Calculated properties

Compound; Space group; Case; Functional; Remark; Result; experiment
rhombohedral IrAlF₆; R3̄, #148; Mn_Ir, 1 of 4 replaced; r2SCAN; -; "net magnetic moment of the simulation cell (spin only) 4 μ_B; maximum site-projected spin moment 3.852 μ_B"; -
CrW5Os2S8; P1; -; MACE-MPA-0 (machine-learned potential); -; E_form -0.19 eV/atom; -
hexagonal MnWN₂; P6₃/mmc, #194; V_W⁰, 32-atom supercell; rVV10; doubtful; net magnetic moment of the simulation cell (spin only) 17.49 μ_B; -
orthorhombic AgCNS; Pnnm; Zn substituting for Ag, 1 in 8; PBEsol; -; "calculated largest energy gap near the Fermi level 1.646 eV; calculated HOMO-LUMO gap 0.000 eV"; AgCNS (C2/c): band gap = 3.4 eV (powder, nanostructure, diffuse reflectance)
orthorhombic PbO (plumbous oxide); P2₁2₁2₁, #19; (100) surface, 7.9 Å thick layer; r2SCAN; -; surface energy σ 0.33 J/m^2; -
(001)-oriented orthorhombic Au₆Ag₅Ge surface; Immm, #71; 12.2 Å thick layer; r²SCAN+SOC; doubtful: the k-mesh, or the interpolation on it, may be too coarse; density of states N(E) averaged over approximately E_F ± 0.2 eV 0.252 states/eV per atom; -
PuReB2; Pnma; neutral Re-on-Pu antisite, 32-atom cell; PBEsol; -; "density of states N(E) averaged over approximately E_F ± 0.4 eV 1.196 states/eV per atom; spin polarisation near the Fermi level 9.54 %; net magnetic moment of the simulation cell (spin only) 4.149 μ_B; maximum site-projected spin moment 3.992 μ_B"; -
cubic AlVO₄ (aluminium orthovanadate); Fd3̄m, #227; -; r2SCAN; -; E_form -2.74 eV/atom; -
Ba3Pd4Zn4; I-43m; -; PBEsol; -; frequency of the lowest Γ-point optical mode (negative values denote imaginary frequencies) 52.78 cm-1; -
cubic Fe₂AlGe; Pm3̄m, #221; -; r²SCAN+rVV10; -; density of states N(E) averaged over approximately E_F ± 0.4 eV 0.859 states/eV per atom; -
rhombohedral KBa₂TlI₆; R3, #146; V_Ba⁰ (site 1 of 2), 30-atom supercell; r2SCAN; -; "net magnetic moment of the simulation cell (spin only) 2 μ_B; maximum site-projected spin moment 0.230 μ_B"; -
rhombohedral SrCa₂Zn₂Ga₂; R3̄m, #166; V_Zn⁰, 28-atom supercell; PBEsol; -; density of states N(E) averaged over approximately E_F ± 0.4 eV 0.491 states/eV per atom; -
(010)-oriented monoclinic GaAlS₂Se surface; Cm, #8; 11.2 Å thick layer; HSE06; -; ionization energy 6.70 eV; -
tetragonal Ca₄Ru₄B₃C; I4mm, #107; -; SCAN; doubtful: it includes the strain energy of another functional's geometry; excess enthalpy over a mechanical mixture of P4/nmm CaRuB and P4/nmm CaRuC -6.111 meV per atom; -
(112̄0)-oriented trigonal UCu₂P₂ surface; P3̄m1, #164; 3.8 Å thick layer; r2SCAN; -; E_vac − E_F 3.95 eV; -
cubic MgScRhPt; F4̄3m, #216; V_Pt⁰, 32-atom supercell; HSE06; -; density of states N(E) averaged over approximately E_F ± 0.4 eV 0.358 states/eV per atom; -
MgY2Rh; P4/mmm; In substituting for Mg, 1 in 8; PBEsol; -; substitution energy E_sub -1.07 eV; -
orthorhombic ordered Sr₂Ta₀.₅Nb₁.₅O₇; Amm2, #38; -; HSE06; -; calculated band gap 3.95 eV; -
La2CuO4; Cmce; -; WC; doubtful: it includes the strain energy of another functional's geometry; E_form -2.73 eV/atom; -
monoclinic ordered MoS₀.₅SeTe₀.₅; Cm, #8; Bi_Te (site 2 of 2), 1 of 4 replaced; HSE06+D3(BJ); -; substitution energy E_sub 1.58 eV; -
monoclinic ZnTaVO₆; Cm, #8; -; HSE06; -; calculated band gap 3.65 eV; -
tetragonal TiNiCo₂Al₁₀; I4/mmm, #139; -; PBEsol; -; calculated band gap 0.00 eV; -
tetragonal Mg₂Ni₄C; I4₁/amd, #141; -; MACE-MPA-0 (machine-learned potential); without LO-TO splitting; maximum zone-center phonon frequency (no LO-TO splitting) 532 cm-1; -
half-Heusler ErNiSb; F-43m; -; HSE06; -; maximum site-projected spin moment 3.016 μ_B; -